Computed values

Compound	Space group	Case	Functional	Remark	Result	experiment
Hf3 S5 Se3 Ti1	P3m1, No. 156	-	PET-OMAD-S (machine-learned potential)	doubtful: it includes the strain energy of another functional's geometry	energy of formation -1.4 eV/atom	-
Ag2 Co1	P-3m1, No. 164	-	SevenNet-0 (machine-learned potential)	not the ground state	bulk modulus 104 GPa	-
Al2 Li3	R-3m, No. 166	-	DFT (PBEsol)	-	volume 16 Å³/atom	-
Ba1 Ca1 O4 Ti1	I4mm, No. 107	+1.6% biaxial strain in the (100) plane	rigid-ion Morse (force field)	-	volume 14 Å³/atom	-
Co3 Si2 Sn1 Ti3	P-62m, No. 189	on the lattice of Ti3Co3GeSi2	DFT (r2SCAN)	-	density of states within about 0.2 eV of the Fermi level 0.699 states/eV per atom	-
MgZn3O4	Cm	+3.6% shear strain between [010] and [100]	HSE06@PBE	-	computed band gap 3.1 eV	MgZn3O4 (alloy, P63mc): band gap 3.83 eV (film, optical absorption)
Mg1 O2 Zn1	Ama2, No. 40	-	MACE-MPA-0 (machine-learned potential)	-	volume 13 Å³/atom	-
Co2 Pd1	Immm, No. 71	-	DFT (PBE)	-	net moment 1.3 μB/atom	-
BaSrTi2O6	P4/mmm	-1% uniaxial strain along [001]	rigid-ion Morse (force field)	-	energy relative to the unstrained cell 0.610 meV/atom; uniaxial stress, positive in tension -1.561 GPa	-
Ge5 Si1 Sn2	P3m1, No. 156	+2.25% shear strain between [11-20] and [1-100]	DFT (PBEsol)	-	mean distance to the nearest neighbour 2.514 Å; shortest distance from Si to its first shell of neighbours 2.485 Å; longest distance from Si to its first shell of neighbours 2.590 Å	-
EuGe2-type CaSi₂	-	-1.5% biaxial strain in the (11-20) plane	DFT (LDA)	without LO-TO splitting	top optical phonon 454 cm-1	unstrained CaSi2 (layered Zintl phase, R-3m): highest zone-centre phonon 415 cm⁻¹ (powder, Raman spectroscopy)
Ge1 Mn1 O4	Cmmm, No. 65	-	LDA+U	not the ground state	largest spin moment on one atom 2.908 μB	-
Ni1 O1	P4/nmm, No. 129	-	rev-vdW-DF2	-	density of states within about 0.4 eV of the Fermi level 0.948 states/eV per atom	-
Al5 Co2 Pt3	C2/m, No. 12	-	DFT (PBE)	-	energy of formation -0.8 eV/atom	-
C8 Ge1 Si7	Cm, No. 8	on the lattice of SnSi7C8	DFT (PBEsol)	-	hole mass (harmonic mean over directions) 0.674 m_e	-
Ca1 O6 Sr1 Ti2	I-42m, No. 121	+3% shear strain between [100] and [001]	vdW-DF2	-	mean electron mass 0.82 m_e	-
S1 Se3 Zr2	-	two-dimensional crystal	hybrid DFT (HSE06)	-	computed smallest direct gap 1.088 eV	-
Sn7Ge3Si2	P3m1	-2.4% uniaxial strain along [1-100]	DFT (PBE)	-	lattice constant a 4.345 Å; lattice constant c 21.78 Å; density 5.071 g/cm³; mean distance to the nearest neighbour 2.622 Å; shortest distance from Ge to its first shell of neighbours 2.497 Å; longest distance from Ge to its first shell of neighbours 2.700 Å	-
Cs1 F6 Mn1 Ti1	Imma, No. 74	-	PBE+U	-	energy of formation -3.3 eV/atom	-
Ge1 Hf1 N8 Si4	F-43m, No. 216	-	revPBE	-	mean electron mass 0.31 m_e	-
Li2FeO3	C2/m	-	DFT (PBEsol)	-	net moment 0.3 μB/atom	-
Ge1 Si7 Ti8	P2/m, No. 10	-2.4% uniaxial strain along [100]	PET-OMAD-S (machine-learned potential)	-	volume 14 Å³/atom	-
Co9 Nb1 Ta2	P4/mmm, No. 123	+1.5% uniaxial strain along [110]	DFT (PBE)	-	mean transverse strain -0.368 %	-
MnCu5	P2/m	+2.25% uniaxial strain along [001]	DFT (PBE)	-	density of states within about 0.2 eV of the Fermi level 0.455 states/eV per atom; spin polarisation near the Fermi level -31.22 %; largest spin moment on one atom 3.381 μB; energy relative to the unstrained cell 3.332 meV/atom; uniaxial stress, positive in tension 4.119 GPa	-